{"compound": "Zn2GdGe2", "space_group": "I4/mmm", "method": "PET-OMat-S (machine-learned potential)", "V/N [Å3/atom]": 19}
{"compound": "Al3N2As", "space_group": "Cmc21", "method": "r2SCAN", "V/N [Å3/atom]": 13}
{"compound": "Yb4SiSe3", "space_group": "P2/c", "method": "PET-OMat-S (machine-learned potential)", "V/N [Å3/atom]": 23}
{"compound": "vanadium trichloride", "space_group": "C2/m", "method": "LDA", "V/N [Å3/atom]": 20, "observed": "VCl3 (R-3): volume 22.62 Å³/atom (diffraction)"}